Simulation summary

Measurements on undoped Cd5 Se1 Te4 (alloy, F-43m) find a band gap of 1.43 eV (photoluminescence). Within r2SCAN meta-GGA, a neutral tellurium vacancy (site 3 of 4) in Cd5 Se1 Te4 (space group Cm) (supercell of 30 atoms) is found to have a calculated largest gap near E_F of 0.862 eV and a calculated HOMO-LUMO gap of 0.862 eV.

Within MACE-MPA-0 (machine-learned potential), TiNbN2 (space group P-6m2) is found to have a Voigt–Reuss–Hill shear modulus of 139.4 GPa, a Hill-averaged Young's modulus of 366.1 GPa, a C11 of 590.6 GPa, a C12 of 193.8 GPa, a C13 of 167.9 GPa and a C33 of 693.7 GPa.

A two-dimensional structure of Ga3 In1 Te4 was studied in r2SCAN meta-GGA, where its mean NN distance equals 2.601 angstrom, its distance between the outermost atomic planes equals 5.235 angstrom, its unit cell dimension a equals 4.149 angstrom, its unit-cell edge length b equals 7.192 angstrom, its average distance d_avg from In to the 4 nearest atoms equals 2.764 angstrom and its average distance d_avg from Ga to the 4 nearest atoms equals 2.642 angstrom.

The (100) surface of LaTiSi2 (space group Pmn21) (3.7 Å film) was studied in DFT (PBEsol), where its calculated bandgap equals 0.00 eV.

Within PBE+D4, a (0001)-oriented surface of Al1 Ga1 O3 (space group R-3) (8.9-Å-thick slab) is found to have an ionization potential of 6.73 eV.

Within r²SCAN+rVV10, Ti substituting for Nb in NbV2MoO6 (space group R3) (1 in 4) (remark: doubtful: it includes the strain energy of another functional's geometry) is found to have a substitution energy E_sub of -5.02 eV.

Co1 Cu1 Ni1 (space group I4mm) was studied in DFT (PBEsol), where its density of electronic states g(E) within roughly 0.4 eV on either side of the Fermi level equals 0.981 states/eV per atom, its spin polarization ratio near the Fermi energy equals -61.33 % and its highest spin magnetic moment among all atomic sites equals 1.678 μ_B.

A (11-20)-oriented surface of Mg1 Se2 Zn1 (space group R3m) (6.1-Å-thick slab) was studied in DFT (PBEsol), where its electron affinity equals 3.56 eV.

A (11-20)-oriented surface of Ag1 Cl1 Ga1 Sb1 (space group R3m) (6.5-Å-thick slab) was studied in PBE+rVV10L, where its electron affinity equals 4.18 eV.

Within DFT (PBEsol), a silicon substitutional on boron (next to 4 Hf and 2 Ta) in B2 Hf1 Ta1 (space group P4/mmm) (1 of 16 replaced) is found to have a density of electronic states g(E) within roughly 0.4 eV on either side of the Fermi level of 0.325 states/eV per atom.

Within DFT-LDA, a neutral cadmium interstitial in Cd1 Hg4 S5 (space group I-4m2) (supercell of 30 atoms) is found to have a calculated HOMO-LUMO gap of 0.000 eV.

Mo2 Nb1 O8 V1 (space group Pmmm) was studied in DFT (PBE) (remark: doubtful: it includes the strain energy of another functional's geometry), where its ΔE_f equals -2.08 eV per atom.

Within rev-vdW-DF2, a neutral tungsten interstitial in S8 V1 W3 (space group Pmm2) (24-atom cell, chemical potentials of the pure elements) (remark: doubtful: it includes the strain energy of another functional's geometry) is found to have a defect formation enthalpy ΔH_f of 1.91 eV.

A (0001)-oriented surface of dhcp Al (7.1-Å-thick slab) was studied in SCAN, where its density of electronic states g(E) within roughly 0.2 eV on either side of the Fermi level equals 0.335 states/eV per atom.

Within PET-OMat-S (machine-learned potential), Zr2BC (space group R-3m) is found to have a ΔE_f of -0.66 eV per atom.

Ni5PtSi3 (space group Amm2) was studied in r2SCAN meta-GGA (remark: doubtful: it includes the strain energy of another functional's geometry), where its mixing energy relative to Pt2Si and Ni2Si in the P-62m structure equals 22.94 meV per atom.